Simulation summary

formula, space group, system, experimental value, theory, remark, result
Y₂Sc₂Al₃N₇, #166, -, -, LDA, doubtful: the gap is so narrow that the bands may be inverted, hole eff. mass (directional harmonic avg.) 0.407 m₀
Al4TeSeS2, P3m1, -, -, r2SCAN+D3(BJ), doubtful: it includes the strain energy of another functional's geometry, ΔE_f -0.8 eV/atom
ordered Sn₀.₁Si₀.₄Ge₀.₅, #8, "under uniaxial strain of -3% in the [001] direction, other dimensions fixed", -, GFN1-xTB (tight binding), -, calculated direct band gap 0.655 eV
AuNi₃Sn₄, #51, -, -, vdW-DF-cx, -, density of states within about 0.4 eV of the Fermi energy 0.495 states/eV per atom
Ga₅AlNAs₅, #6, -, -, PET-OMat-S (machine-learned potential), -, θ_D^el 345.2 K
3R graphite (C), -, relaxed from R-3m polymorph 1, volume 8.74 Å³/atom (diffraction), rev-vdW-DF2, -, volume 9 Å3/atom
ScNbO4, I-4m2, -, "ScNbO4 (monoclinic wolframite-type, P2/c): band gap 4.8 eV (powder, UV-vis diffuse reflectance)", PBEsol, -, calculated electronic band gap 2.1 eV
L12 Fe₃Ga, -, -, -, PBE, -, magnetic moment per atom 1.8 μB/atom
Cd2Zn3S3Se2, R3m, -3% uniaxial strain along [0001], -, LDA, -, "energy relative to the unstrained structure 5.848 meV atom⁻¹; uniaxial stress (+ tensile, − compressive) -2.732 GPa"
Sn₃Hf₃N₈, #44, -, -, SCAN, -, calculated electronic band gap 1.5 eV
Si4CGe3, Pm, +3.6% uniaxial strain along [001], -, GFN1-xTB (tight binding), -, volume 21 Å3/atom
ordered ZrS₁.₅Se₀.₅, -, "sheet, strained +0.8% along both in-plane axes", -, r2SCAN, -, E_vac − E_VBM 7.0 eV